First-principles data

CaPd3Sn2 [C2/m] / r2SCAN / magnetization M: 0.00 μB/atom
Pd5GeSb [P4/mmm] / r2SCAN+rVV10 / magnetization M: 0.00 μB/atom
CeCoGe3 [I4mm] / r2SCAN / magnetization M: 0.00 μB/atom; vs lab value: saturation moment per atom 0.086 μB (single crystal, in a saturating field, along c, magnetization)
Mg7PtV8O16 [P-1] / HSE06 / magnetization M: 0.00 μB/atom
CuCdAlS3 [Cm] / r2SCAN / magnetization M: 0.00 μB/atom
Gd3Pd4Si4 [Immm] / r2SCAN+rVV10 / magnetization M: 0.00 μB/atom
Ba7Sr8TaO4(O2)14 [P1] / r2SCAN (remark: the magnetic order is undecided) / magnetization M: 0.02 μB/atom
CaIr2Si [I41/amd] / r2SCAN (remark: the magnetic order is undecided) / magnetization M: 0.03 μB/atom
Fe3Co5 [P4/mmm] / r2SCAN / magnetization M: 2.25 μB/atom
ZrNi5Zn7 [Imm2] / r2SCAN / magnetization M: 0.00 μB/atom
CaSn4Te5 [R-3m] / r2SCAN / magnetization M: 0.00 μB/atom
Ni2MnTe3 [P63/mmc] / rev-vdW-DF2 / magnetization M: 0.00 μB/atom
Mg8Al8AsO8N7 [P1] / HSE06 / magnetization M: 0.00 μB/atom
YAlO3 [P63cm] / r2SCAN / magnetization M: 0.00 μB/atom
Cu2GaAlSe4 [P2221] / r2SCAN / magnetization M: 0.00 μB/atom
Li2SrSiTe4 [I-42m] / HSE06+D3 / magnetization M: 0.00 μB/atom
AgPt2Se4 [Fd-3m] / r2SCAN+rVV10 / magnetization M: 0.00 μB/atom
Sc7As3 [I4/mcm] / r2SCAN (remark: the magnetic order is undecided) / magnetization M: 0.00 μB/atom
Y2Ge [Pnma] / r2SCAN / magnetization M: 0.62 μB/atom
Ba2Mg(BO3)2 [R-3m] / r2SCAN / magnetization M: 0.00 μB/atom
Mn2Fe3Al4 [I4/mmm] / r2SCAN / magnetization M: 0.00 μB/atom
Ca16LuBi31O64 [Cm] / r2SCAN+rVV10 / magnetization M: 0.00 μB/atom
Rb2ZrV2O8 [P-3] / r2SCAN+U / magnetization M: 0.00 μB/atom
Ga2Si2O7 [P21/c] / PBE0 / magnetization M: 0.00 μB/atom
CdI2-type ZrTe2 / optB86b-vdW / magnetization M: 0.00 μB/atom
Sc8C4N [R-3m] / r2SCAN / magnetization M: 0.08 μB/atom
Ti2Mo [I4/mmm] / OFR2 / magnetization M: 0.00 μB/atom
LuAl3C3 [P63/mmc] / r2SCANh / magnetization M: 0.00 μB/atom
Cu2CdSnTe2S2 [Fmm2] / r2SCANh / magnetization M: 0.00 μB/atom
PbNiF4 [P21/c] / r2SCAN / magnetization M: 0.00 μB/atom
MgHg8Zn7O16 [C2/m] / r2SCANh / magnetization M: 0.00 μB/atom
Gd3AlTa12O36 [Cm] / r2SCAN (remark: the magnetic order is undecided) / magnetization M: 0.13 μB/atom